Calculated properties

MgScZr (I4mm) was studied in PBEsol, where its mean atomic volume equals 22.6 Å^3/atom.
Within PBEsol, CdPd6Sb (P4/mmm) is found to have a mean atomic volume of 15.6 Å^3/atom.
ZnAg3Y4 (P4/mmm) (ε_biax = +2% in the (001) plane) was studied in r2SCAN, where its mean atomic volume equals 24.0 Å^3/atom.
Experiment gives unstrained C12H12N2Te2 (P-1) a volume of 11.63 Å³/atom (93 K, diffraction). C12H12N2Te2 (P-1) (+2.4% strain applied along the [001] axis) was studied in rVV10, where its mean atomic volume equals 11.3 Å^3/atom.
As measured, Ni3Mo (Pmmn) has a volume of 11.90 Å³/atom (diffraction). γ-Ni3Mo was studied in r2SCAN, where its mean atomic volume equals 11.5 Å^3/atom.
Zr3PtS6Se2 (R-3m) (+1.6% strain applied along the [0001] axis) was studied in r2SCAN, where its mean atomic volume equals 23.7 Å^3/atom.
As measured, unstrained Pb (Fm-3m) has a volume of 30.33 Å³/atom (diffraction). Within PET-MAD-S 1.6 (machine-learned potential), Pb (Im-3m) (+1% strain applied along the [001] axis) is found to have a mean atomic volume of 31.2 Å^3/atom.
Within GAM, In6Rh4Sc3Zr3 (Amm2) is found to have a mean atomic volume of 20.5 Å^3/atom.
GaHgMn2 (P4/mmm) was studied in PET-OMat-S (machine-learned potential), where its mean atomic volume equals 15.6 Å^3/atom.
CuNiRu (Imm2) (pressurized to 2.5 GPa) was studied in rev-vdW-DF2, where its mean atomic volume equals 12.1 Å^3/atom.
As measured, Sc2O3 (Ia-3) has a volume of 11.96 Å³/atom (diffraction). Gd2S3-type Sc2O3 was studied in PBEsol, where its mean atomic volume equals 10.1 Å^3/atom.
Within r2SCAN, AgPt3Si6 (R-3m) is found to have a mean atomic volume of 16.6 Å^3/atom.